First-principles data

Al
functional: PET-OMat-S (machine-learned potential)
volume per atom: 16.4 Å3/atom
lab value: volume 16.60 Å³/atom (diffraction)

chalcopyrite BeGeP2, -3% uniaxial strain parallel to [001]
functional: RPBE
volume per atom: 17.9 Å3/atom

body-centered cubic V
functional: EAM (force field)
volume per atom: 13.9 Å3/atom
lab value: volume 13.86 Å³/atom (diffraction)

AlGaO3 (R3c), -3% biaxial strain parallel to (0001)
functional: PBE+D3(BJ)
volume per atom: 8.8 Å3/atom

ordered MoS0.5Te1.5 (P3m1), ordered P3m1 structure with 18% unlike-atom pairs
functional: rev-vdW-DF2
volume per atom: 23.5 Å3/atom

SnGeSi10 (Cm)
functional: PET-OMat-S (machine-learned potential)
volume per atom: 21.7 Å3/atom

LaScAl2O6 (Imm2)
functional: r²SCAN
volume per atom: 10.3 Å3/atom

W2TeO9 (Cmmm)
functional: PBE
volume per atom: 15.1 Å3/atom